Simulation summary

Calculations on cubic magnesium osmium hydride (Mg$_{2}$OsH$_{6}$) [Fm-3m] (+3% biaxial strain in the (111) plane) with GW (G0W0@PBE) yield a theoretical bandgap of 4.54 eV.
Calculations on tetragonal TiSi$_{3}$O$_{8}$ [P-4m2] (at 6 GPa) with optB88-vdW yield a mean atomic volume of 18.1 Å^3/atom.
With LDA, we obtain for ordered RuCl1.5I1.5 [Amm2, orthorhombic] a density of states within about 0.2 eV of the Fermi energy of 0.701 states/eV per atom.
With LDA, we obtain for B20 RuSi a theoretical smallest valence-to-conduction band gap at the same k-point of 0.317 eV. In the lab, it shows a band gap of 0.26 eV (electrical transport).
With HSE06@PBE, we obtain for tetragonal zinc tin oxide (ZnSnO$_{2}$) [I4mm] a theoretical smallest valence-to-conduction band gap at the same k-point of 2.050 eV.
Calculations on trigonal ordered CdS$_{0.5}$Te$_{0.5}$ [P3m1] (P3m1 order with 38% unlike pairs) with PBEsol yield a formation energy from the elements of -0.45 eV atom⁻¹.
Calculations on rorisite (CaFCl) with PBEsol yield a modulus of rigidity (Hill average) of 29.84 GPa, an aggregate Young's modulus Y (VRH) of 76.76 GPa, an elastic tensor component C$_{11}$ of 107.1 GPa, an elastic tensor component C$_{12}$ of 36.47 GPa and an elastic tensor component C$_{13}$ of 46.64 GPa.
Calculations on trigonal VAsBr [P3m1] (+2% uniaxial strain along [1-100]) with LDA yield a net spin moment of 0.14 μB per atom.